Computed values

With r²SCAN+rVV10, we obtain for Ta2Sn3SSe9 in #156 a V/N of 24.4 A^3/atom. With PET-OMat-S (machine-learned potential), we obtain for LaIr2AsSi in #107 a V/N of 18.3 A^3/atom. With PBEsol, we obtain for TiTa2Se4 in #12 a V/N of 19.1 A^3/atom. With PBEsol, we obtain for TiVO3 in #161 (remark: not the ground state; doubtful) a V/N of 9.8 A^3/atom. With r2SCAN, we obtain for Sc4BiSe3 in #139 a V/N of 22.2 A^3/atom. In the lab, unstrained As2Se3 (C2/m) shows a volume of 23.13 Å³/atom (diffraction). With PET-OMAD-S+D3(BJ) (machine-learned potential), we obtain for As2Se3 in #12 (uniaxially strained by +2% along [010]) a V/N of 21.4 A^3/atom. Calculations on Fe2CoNi in #123 with PBEsol yield a V/N of 11.0 A^3/atom. Calculations on Mo3Pt5 in #25 with r2SCAN yield a V/N of 15.3 A^3/atom. With PET-OMat-S (machine-learned potential), we obtain for NiAuPd3Ga in #187 a V/N of 15.2 A^3/atom. Measurements on S (Fddd) find a volume of 25.76 Å³/atom (298 K, diffraction). Calculations on S in #139 with HSE06+D3(BJ) yield a V/N of 21.1 A^3/atom. Calculations on AlAu7 in P2/m with r2SCAN yield a V/N of 17.2 A^3/atom. Calculations on CoRu2 in #63 with MACE-MPA-0 (machine-learned potential) yield a V/N of 13.0 A^3/atom. When PdSe2 (Pbca) is measured, the volume is 21.20 Å³/atom (diffraction). Calculations on pyrite-type PdSe2 with PBEsol yield a V/N of 19.4 A^3/atom. Calculations on Bi3Se3O2 in #139 (under an applied pressure of 2 GPa) with SevenNet-0+D3(BJ) (machine-learned potential) yield a V/N of 21.8 A^3/atom. Calculations on AsSe2 in C2/m with PET-MAD-S 1.6+D3(BJ) (machine-learned potential) yield a V/N of 25.1 A^3/atom. With r²SCAN+D3(BJ), we obtain for C2H16Ga9N in #4 a V/N of 14.0 A^3/atom. With r²SCAN+SOC, we obtain for La2PdAs2 in P63/mmc a V/N of 25.4 A^3/atom. Measurements on NiTiO3 (R-3) find a volume of 10.08 Å³/atom (diffraction). Calculations on NiTiO3 in R3 with r2SCAN yield a V/N of 10.1 A^3/atom. With HSE12s, we obtain for AuAg2In4 in #12 a V/N of 22.8 A^3/atom. With LDA, we obtain for Heusler MnRu2Sb a V/N of 14.3 A^3/atom. With PBEsol, we obtain for In5P2Sb3 in #71 a V/N of 24.5 A^3/atom. Calculations on Fe2WCSn in #123 ((001) in-plane biaxial strain of +2%) with PBEsol yield a V/N of 13.1 A^3/atom. Calculations on Ba3Zn2Ge2 in #71 with r2SCAN yield a V/N of 31.0 A^3/atom. Calculations on U2PN2 in #139 with r2SCAN yield a V/N of 16.6 A^3/atom.